Computed values

Q: What does hybrid DFT (HSE06) give for In substituting for Al in delafossite CuAlO2 (R-3m) (1 in 13)?
A: The theoretical maximum gap around the Fermi energy is 3.309 eV and the theoretical ε(lowest unoccupied) − ε(highest occupied) is 3.309 eV.

Task: estimate the hybrid DFT (HSE06) result for a Ca_Sr center in orthorhombic LiSrBi (Pnma, no. 62) (1 in every 8 substituted).
Answer: theoretical maximum gap around the Fermi energy 1.064 eV and theoretical ε(lowest unoccupied) − ε(highest occupied) 1.064 eV

Task: estimate the hybrid DFT (HSE06) result for a neutral V_Se center in tetragonal AuGaSe₂ (P4₂/m, no. 84) (calculated in a cell of 32 atoms).
Answer: theoretical maximum gap around the Fermi energy 2.642 eV and theoretical ε(lowest unoccupied) − ε(highest occupied) 2.642 eV

Measurements on undoped Lu2Si2O7 (C2/m) find an optical gap of 7.15 eV (10 K, exciton peak in synchrotron VUV luminescence excitation).
Task: estimate the HISS result for a Ni_Si center in thortveitite-type Lu₂Si₂O₇ (1 in every 6 substituted) (remark: doubtful: the cell isn't fully relaxed).
Answer: theoretical maximum gap around the Fermi energy 3.115 eV, theoretical ε(lowest unoccupied) − ε(highest occupied) 3.115 eV, net μ_spin per cell 4 μ_B and highest spin magnetic moment among all atomic sites 2.129 μ_B